DFT results

| Compound | Symmetry | System | Functional | Remark | Result | measured |
|---|---|---|---|---|---|---|
| Ag3In | P-3m1, #164 | -2.4% biaxial strain in the (0001) plane | LAK | - | cell volume per atom 20.5 Å^3/atom | unstrained Ag3In (Pm-3m): volume 17.79 Å³/atom (diffraction) |
| CoPd | P4/mmm | +2% biaxial strain in the (001) plane, other dimensions held | vdW-DF | - | electronic DOS in a window of about ±0.2 eV centered on the Fermi energy 1.374 states/eV per atom; mean magnitude of the group velocity on the Fermi surface 2.967 10⁵ m/s; spin polarisation near the Fermi level -81.56 %; largest on-site spin moment 1.892 Bohr magnetons | unstrained CoPd (phase not stated): ordered moment 2 μB (for Co, neutron diffraction) |
| In2ScGa2AlN6 | Cm, #8 | - | GGA-PBEsol | - | lattice constant a 12.19 angstrom; lattice parameter b 3.333 angstrom; lattice constant c 7.901 angstrom; calculated density 5.609 g/cm^3; average distance from each atom to its closest neighbor 1.974 angstrom; angle between the a and c axes of the conventional cell 104.6 degrees | - |
| Pt3NiGeSi3 | Pm, #6 | - | revTPSS | doubtful: it includes the strain energy of another functional's geometry | formation energy per atom -0.61 eV/atom | - |
| SrSc2HfO6 | Imm2, #44 | +1.5% biaxial strain in the (001) plane | GGA-PBEsol | - | cell volume per atom 12.7 Å^3/atom | - |
| BaPbTi2O6 | Amm2, #38 | - | r²SCAN+rVV10 | - | cell volume per atom 12.6 Å^3/atom | - |
| SbB2N3 | C2/m | - | PET-OMat-S (machine-learned potential) | doubtful: it relaxed to a cell whose proportions differ from the given one's by over 8% | lowest Γ-point phonon frequency excluding acoustic modes (imaginary reported as negative) 64.04 cm-1 | - |
| PbGe | F-43m, #216 | -0.8% uniaxial strain along [111] | DFT-LDA | - | electronic DOS in a window of about ±0.2 eV centered on the Fermi energy 0.163 states/eV per atom; mean magnitude of the group velocity on the Fermi surface 8.369 10⁵ m/s; energy relative to the unstrained structure 0.496 meV/atom; uniaxial stress (+ tensile, − compressive) -0.622 GPa | - |
| silicon carbide | P63/mmc, #194 | +2% uniaxial strain along [11-20], other dimensions held | DFT-LDA | - | lowest Γ-point phonon frequency excluding acoustic modes (imaginary reported as negative) 140.9 cm-1 | - |
| Mg3MnO4 | C2/m, #12 | +0.75% uniaxial strain along [001] | GGA-PBEsol | - | net spin moment 0.00 μ_B/atom | - |
| Ba2TiSnO6 | Fm-3m, #225 | - | r2SCAN meta-GGA | - | computed energy band gap 3.16 eV | - |
| ReMoN2O2 | Pc, #7 | - | GGA-PBE | - | computed energy band gap 0.00 eV | - |
| PbGeSi2O8 | C2/m | - | DFT-LDA | - | hole effective mass (harmonic mean over directions) 1.384 m₀ | - |
| Sr2CaF6 | Immm, #71 | - | SevenNet-l3i5 (machine-learned potential) | - | cell volume per atom 15.8 Å^3/atom | - |
| SrCaRe2Bi4 | P4mm, #99 | - | rSCAN | - | electronic DOS in a window of about ±0.2 eV centered on the Fermi energy 0.666 states/eV per atom | - |
| CdCu4O5 | Cm, #8 | - | GGA-PBEsol | - | computed energy band gap 0.00 eV | - |